| formula | space group | case | observed | method | volume [Å³ per atom] |
|---|---|---|---|---|---|
| Cr$_{2}$CCl$_{2}$ | P6$_{3}$/mmc | - | - | r2SCAN+rVV10 | 14.8 |
| CrOF2 | Cc | - | - | r2SCAN+rVV10 | 10.6 |
| CuZnO$_{4}$H$_{4}$ | Pm | - | - | r2SCAN+rVV10 | 8.4 |
| ReMn$_{3}$O$_{6}$ | R3 | - | - | r2SCAN meta-GGA | 11.0 |
| LuMg3 | Fm-3m | - | - | r2SCAN meta-GGA | 23.6 |
| Bi$_{4}$Ra$_{3}$O$_{12}$ | Im$\bar{3}$m | - | - | r2SCAN meta-GGA | 16.9 |
| AlNi$_{6}$Nb | Pmm2 | - | - | r2SCAN meta-GGA | 11.5 |
| FeMgO$_{3}$ | R3 | - | - | r2SCAN meta-GGA | 9.8 |
| VNa$_{5}$O$_{4}$F$_{2}$ | P2$_{1}$ | - | - | r2SCAN meta-GGA | 13.1 |
| SnKS$_{3}$ | P$\bar{1}$ | - | - | r2SCAN+rVV10 | 26.3 |
| ZrTaN3 | R-3 | - | - | r2SCAN meta-GGA | 12.2 |
| CaFe6P4 | Amm2 | - | - | r2SCAN meta-GGA | 12.6 |
| OsIrO$_{4}$ | Cmmm | - | - | r2SCAN meta-GGA | 10.6 |
| CsCuSCl5 | C2/c | - | - | r2SCAN+rVV10 | 27.1 |
| Sc2Ti3B4N3 | P-3m1 | - | - | DFT (PBE) | 9.6 |
| RuNi$_{2}$Se$_{6}$ | Pbca | - | - | r2SCAN meta-GGA | 18.1 |
| CoCl$_{2}$ | P4$_{2}$/nmc | - | CoCl2 (R-3m): volume = 21.09 Å³/atom (diffraction) | r2SCAN+U | 25.1 |
| LiMnAuAl | F-43m | - | - | r2SCAN meta-GGA | 14.8 |
| CsSc(SO4)2 | P-3 | - | - | r2SCAN meta-GGA | 16.4 |
| Sr2Ag2C12Se3 | P3 | - | - | r2SCAN+rVV10 | 15.1 |
| Co$_{6}$TaTi$_{2}$Ge$_{3}$ | I4/mmm | - | - | r2SCAN meta-GGA | 12.5 |
| Cs$_{3}$BO$_{3}$ | P$\bar{1}$ | NM calculation | - | DFT (PBE) | 26.3 |
| GeTaS$_{3}$ | P2$_{1}$/m | - | - | r2SCAN+rVV10 | 20.4 |
| FeMnO$_{2}$ | Fdd2 | - | - | r2SCAN+U | 12.7 |